crystal, symmetry, case, experiment, theory, remark, highest zone-center phonon [cm⁻¹]
MgGa₂GeN₄, Pmm2, "(001)-plane biaxial strain: +2%, cell clamped out of plane", -, PBEsol, without LO-TO splitting, 722
sinoite (Si₂N₂O), -, "ε_[001] = +1%, uniaxial", -, PBE, without LO-TO splitting, 1042
Fe₂Co₂PtNi, P4mm, -, -, SevenNet-0 (machine-learned potential), without LO-TO splitting, 278
CdPb₂Te₃, C2, -, -, PET-OMat-S (machine-learned potential), without LO-TO splitting, 131
YInN₂, P4/mmm, -, -, RPBE, without LO-TO splitting, 439
CdSnZn2O4, Imm2, -, -, MACE-MPA-0+D3(BJ) (machine-learned potential), without LO-TO splitting, 526
ordered W₀.₇₅Mo₀.₂₅Se₁.₇₅Te₀.₂₅, P3m1, -, -, GFN1-xTB (tight binding), without LO-TO splitting, 308
InP, -, -, "highest zone-centre phonon = 306.9 cm⁻¹ (zinc blende (B3), confocal micro-Raman)", SCAN, without LO-TO splitting, 295
CdCl₂, R3̄m, -, -, rVV10, without LO-TO splitting, 222
SbSBr, Pnma, +2.25% biaxial strain in the (001) plane, -, PBE+D3(BJ), without LO-TO splitting, 315
MgTiO₃, P4mm, -, "MgTiO3 (R-3): highest zone-centre phonon = 714 cm⁻¹ (powder, 293 K, Raman spectroscopy)", SevenNet-0 (machine-learned potential), without LO-TO splitting, 828
Ge₅HfN₈, Pm, -, -, PET-OMat-S (machine-learned potential), without LO-TO splitting, 911
AuAlSb₄O₁₂, P2/m, -, -, SevenNet-l3i5 (machine-learned potential), without LO-TO splitting, 645
hcp Cu, -, (112̄0)-plane biaxial strain: +3%, -, MACE-MPA-0 (machine-learned potential), without LO-TO splitting, 205
ordered Ba₀.₅Ca₀.₅TiO₃, Imm2, -, -, rigid-ion Morse (force field), doubtful; without LO-TO splitting, 847
brucite (MgH₂O₂), -, "+6.75% shear, axes [0001] and [11̄00]", "unstrained MgH2O2 (brucite, P-3m1): highest zone-centre phonon = 3698 cm⁻¹ (A2u O-H stretching mode, IR-active)", PBE+D3(BJ), without LO-TO splitting, 3748
ScYN₂, P2/m, -, -, PET-OMAD-S (machine-learned potential), without LO-TO splitting, 629
NbS₂, -, freestanding sheet, -, MACE-MPA-0 (machine-learned potential), without LO-TO splitting, 351
lonsdaleite Si, -, "(101̄0)-plane biaxial strain: +1%, cell clamped out of plane", "unstrained Si (4-layer polytype, P63/mmc): highest zone-centre phonon = 516 cm⁻¹ (powder, Raman at room temperature)", LDA, without LO-TO splitting, 506
zinc-blende Si₀.₅Ge₀.₅, -, (110)-plane biaxial strain: +3.6%, "Si0.5Ge0.5 (diamond-type random alloy, Fd-3m): highest zone-centre phonon = 490 cm⁻¹ (film, 300 K, Raman scattering)", PBEsol, without LO-TO splitting, 393
elpasolite Cs₂LiYCl₆, -, "ε_[001] = -2.4%, uniaxial", -, PBE, without LO-TO splitting, 269
Pd2Fe3, R-3m, -, -, MACE-MPA-0 (machine-learned potential), without LO-TO splitting, 218
ordered Cd₀.₅Hg₀.₅Se₀.₅Te₀.₅, P3m1, "ε_[0001] = -1%, uniaxial", -, PBEsol, without LO-TO splitting, 163
AgAl, Pmmn, "(010)-plane biaxial strain: +2.4%, cell clamped out of plane", -, PBE, without LO-TO splitting, 250